Simulation summary

| Formula | Space group | Functional | Remark | Result | expt. |
|---|---|---|---|---|---|
| cadmium metaborate | C2/c | HSE06 | - | calculated band gap 5.18 eV | - |
| CoK2H7 | P6_3mc | PBEsol | - | density 2.06 g/cm³ | - |
| V2NiBr6 | P-31m | r2SCAN | the magnetic order is undecided | largest atomic moment 2.54 μB; magnetisation 0.20 T; lead of parallel spins over the best other order -44 meV per magnetic atom | - |
| ScCu3S3 | R-3 | r2SCAN | - | calculated least direct gap 1.35 eV | ScCu3S3 (trigonal, P-3): band gap = 1.86 eV (thermal gap from conductivity) |
| FeRb2O3 | Cmcm | r2SCAN+U | - | formation energy -1.56 eV per atom | - |
| Rb3InV2O8 | P-3m1 | HSE06 | - | calculated band gap 5.07 eV | - |
| silver chromium diselenide | P6_3mc | r2SCAN | the magnetic order is undecided | largest atomic moment 2.93 μB; magnetisation 0.41 T; lead of parallel spins over the best other order 0.0 meV per magnetic atom | AgCrSe2 (R3m): ordered moment = 2.55 μB (for Cr, powder neutron diffraction); AgCrSe2 (hexagonal delafossite-type, polar R3m): saturation moment per atom = 0.7 μB (single crystal, in a saturating field, pulsed-field magnetization) |
| KPt4Ge | Cmcm | r2SCAN | - | volume 19.9 Å³ per atom | - |